First-principles data

When scheelite-type zirconium germanate (temperature: 600) is calculated with HSE06 hybrid DFT, the lattice thermal conductivity along the most conductive direction at 600 K from the Boltzmann transport equation with HSE06 is 7.52 W/m-K, the isotopically pure mean κL at 600 K (HSE06, BTE) is 6.71 W/m-K, the relative weight of the four-phonon channel in the scattering of phonons that carry heat, from HSE06-based Boltzmann transport at 600 K is 4.3 %, the Λ at κ_cum/κL = 0.5 (HSE06 phonon BTE, 600 K) is 13.5 nm, the κ_lat (a axis, 600 K, HSE06 BTE) is 7.52 W/m-K and the phononic thermal conductivity κph parallel to the crystallographic b axis at 600 K from the BTE at the HSE06 level is 7.52 W/m-K. When Ba₂Mg (space group #139) is calculated with linear response in r2SCAN, the electron-phonon mass enhancement parameter λ at the r2SCAN level, after any spin-orbit coupling correction is 0.36. We ran r2SCAN meta-GGA on HoRu₂Si₂ (space group #139) and found that its density is 8.58 g cm⁻³, its E_compound − E_competing phases is -168 meV atom⁻¹ and its D(EF) is 0.42 per eV per atom. When the (010) surface of Zr3NiC (space group Cmcm) (no spin) is calculated with r2SCAN meta-GGA, the surface energy σ is 2.00 J m⁻². When chalcopyrite-type CuPN₂ is calculated with PBEsol, with HSE06's band energies, the τm (holes) is 23 fs, the μh along c (tetragonal, trigonal or hexagonal) is 13 cm² V⁻¹ s⁻¹, the μp along the axis of maximum hole mobility, from full matrix elements is 17 cm² V⁻¹ s⁻¹, the absolute value of the Seebeck coefficient S at p = 10¹⁸ cm⁻³ (p-type, same model) is 670 μV/K, the hole density-of-states effective mass (HSE06 bands) is 5.90 mₑ and the in-plane (basal) mobility of electrons in a uniaxial crystal is 740 cm² V⁻¹ s⁻¹. When BaGa₂O₃S (130) (space group #44) is calculated with r2SCAN meta-GGA, the surface energy σ is 1.06 J m⁻². We ran r2SCAN, from the optical spectrum on ZrFe₃Ge₂ (space group #59) (wavelength: 633, thickness: 10) and found that its intraband plasma energy ħω_p is 2.32 eV. When Ba₂In₂Se₅ (100) (space group #61) is calculated with r2SCAN meta-GGA, the ionization potential (IP) is 5.10 eV. We ran r2SCAN meta-GGA on Ca2AlTiO5 (space group Ima2) (remark: the magnetic order is undecided) and found that its largest site-resolved magnetic moment is 0.64 μ_B, its Js is 0.11 T, its magnitude of the spin polarisation P at the Fermi energy is 94 % and its energetic preference for ferromagnetism over the lowest-lying alternative ordering is 0.0 meV per magnetic atom. When aragonite-type lanthanum borate is calculated with Boltzmann equation in the hybrid HSE06, the HSE06 BTE fraction of phonon thermal conductivity arising from intermode tunneling at 300 K is 10.71 %, the κL anisotropy (max/min) at 300 K from the HSE06 phonon BTE is 1.02, the phonon thermal conductivity κph in the direction where it is lowest, from the Boltzmann equation with HSE06 at 300 K is 3.13 W/m-K, the mode-averaged phonon linewidth normalized by frequency at 300 K with the HSE06 hybrid functional is 3.1 % and the average lattice thermal conductivity at 300 K (HSE06) is 3.16 W/m-K. We ran r2SCAN meta-GGA on the (10-12) surface of BaCu2SnSe4 (space group P3121) and found that its surface energy σ is 0.43 J m⁻². We ran r2SCAN meta-GGA on Ca₂Pd₂Bi (space group #43) and found that its ΔHf is -0.73 eV atom⁻¹. We ran r2SCAN meta-GGA on Li3Ag6In (space group P21/m) and found that its net transport spin polarization along the majority-spin direction is 0.00 %, its smallest principal plasma frequency is 4.70 eV, its plasma frequency maximized over polarization directions is 6.22 eV, its ρ × λ is 15.5 10⁻¹⁶ Ω m², its minimum ρλ over the transport axes is 11.7 10⁻¹⁶ Ω m² and its ρ0λ along the worst transport axis is 19.2 10⁻¹⁶ Ω m². When Sc₅Te₅Se (space group #12) is calculated with r2SCAN meta-GGA, the theoretical E_gap is 0.00 eV. When Hf₂NiGa₃ (101̄1) (space group #166) (treated as non-magnetic) is calculated with DFT (PBEsol), the surface energy σ is 1.76 J m⁻². We ran BSE on r2SCAN on dysprosium aluminate (space group #62) and found that its O K-edge linear dichroism is 1.35 Mb and its BSE depth of the lowest-energy O K-edge XAS peak below the CBM is 0.6 eV. When tetragonal tungsten bronze BNN (space group #100) is calculated with r2SCAN meta-GGA, the ΔHf is -3.03 eV atom⁻¹. When Sc₃Cu₂Ga (space group #164) is calculated with r2SCAN meta-GGA, the compression modulus is 93 GPa. When trirutile magnesium bismuthate is calculated with HSE06 hybrid DFT, the theoretical smallest direct band-gap energy Eg,dir is 1.21 eV, the theoretical electronic band gap Eg with SOC included is 1.26 eV, the density is 7.91 g cm⁻³ and the E_compound − E_competing phases is 54 meV atom⁻¹. As measured, it has a band gap of 1.66 eV (trirutile, powder, UV-Vis diffuse reflectance) and an optical gap of 1.61 eV (diffuse reflectance). We ran r2SCAN meta-GGA on the (201) surface of V3B2 (space group P4/mbm) and found that its work function Φ is 4.52 eV. When YVO2(SeO3)2 (space group Aem2) is calculated with r2SCAN+rVV10, the ΔHf is -2.05 eV atom⁻¹. We ran DFT (PBEsol) on HgBi₂ (011̄1) (space group #164) and found that its work function Φ is 4.17 eV. We ran r2SCAN meta-GGA on GeCl (space group #166) and found that its high-frequency dielectric constant is 7.90. When Tl2Ti2O7 (space group C2/m) is calculated with r2SCAN meta-GGA, the compression modulus is 119 GPa. We ran r2SCAN meta-GGA on Sc₂ZnGe₂ (100) (space group #127) and found that its surface energy σ is 1.25 J m⁻². We ran r2SCAN meta-GGA on HgBeTe₂ (space group #122) (temperature: 900, carriers: electrons, doping: 19) and found that its effective polar optical phonon energy is 13 meV and its longitudinal modulus used as AMSET input is 82 GPa. We ran r2SCAN meta-GGA on AlTi₃N₄ (space group #221) and found that its shear modulus of elasticity is 201 GPa and its Young modulus is 489 GPa. When ZnBe₂Te₃ (132) (space group #44) is calculated with r2SCAN+rVV10, the surface energy σ is 0.52 J m⁻². We ran r2SCAN+rVV10 on the (001) surface of LiLa3Ti4O12 (space group Cm) and found that its surface energy σ is 1.32 J m⁻². When Li₇SbO₆ (space group #146) is calculated with r2SCAN meta-GGA, the total magnetic moment per atom is 0.00 μB per atom. We ran r2SCAN+U on AlMoO₄ (space group #65) and found that its shear modulus of elasticity is 130 GPa and its Young modulus is 331 GPa. When Mg₂Zn₂TeSe₃ (space group #5) is calculated with HSEsol, the theoretical E_gap is 2.69 eV.